Calculated properties

Formula	Symmetry	Case	Method	Computed band gap [eV]	expt.
ZnSe	-	+1.5% [001] uniaxial strain	LDA	1.22	unstrained ZnSe (sphalerite, F-43m): band gap = 2.58 eV (at Γ)
PtLi2O3	C2/m	at p = 15 GPa	LDA	2.08	PtLi2O3 (C2/m) at ambient pressure: band gap = 2.3 eV (UV-visible reflectance)
cuprite Cu2O	-	-	HSE06	2.05	band gap = 2.1 eV (298 K)
RbHS	I4/m	constrained to the CsHS lattice	r2SCAN	3.51	-